Simulation summary

| Formula | Space group | Functional | Result | expt. |
|---|---|---|---|---|
| Na3RhH6 | No. 14 | r2SCAN | average volume per atom 10.6 Å³ per atom | - |
| RbAgBr3 | No. 139 | HSEsol | average volume per atom 30.3 Å³ per atom | - |
| Sr2Mg(BO3)2 | C2/m | r2SCAN+rVV10 | average volume per atom 11.2 Å³ per atom | volume 11.35 Å³/atom (113 K, diffraction) |
| Ba3Lu4O9 | No. 146 | r2SCAN | compression modulus 120 GPa | - |
| Pd2HgSb2 | No. 194 | r2SCAN+rVV10 | ΔHf -0.24 eV per atom | - |
| TbS2 (terbium disulfide) | No. 129 | r2SCAN+rVV10 | mass density 6.27 g cm⁻³; formation energy ΔEcp relative to the most competing phases 65 meV/atom; density of states at the Fermi energy 0.14 per eV per atom | - |
| Co3Hf3SbTe3 | No. 160 | r2SCAN+rVV10 | ΔHf -0.56 eV per atom | - |
| Cs2MnCl4 (cesium tetrachloromanganate(II)) | No. 139 | PBE | site magnetic moment (max.) 4.30 μB; magnetisation μ0M 0.00 T; energy by which FM order is favored over the best competing order -63 meV per magnetic atom | ordered moment 4.9 μB (α (low-temperature, K2NiF4 type), for Mn, 4.2 K, neutron diffraction) |
| Li8Al4As | R-3m | PBE | magnetic moment per atom 0.00 μ_B/atom | - |
| PBr3 (phosphorus tribromide) | No. 148 | r2SCAN+D4 | magnetic moment per atom 0.00 μ_B/atom | - |
| Zr2AsO2 | P63/mmc | PBE | ΔHf -2.33 eV per atom | - |
| Cs3OI | No. 221 | HSE06 | calculated minimum direct band gap 1.64 eV | - |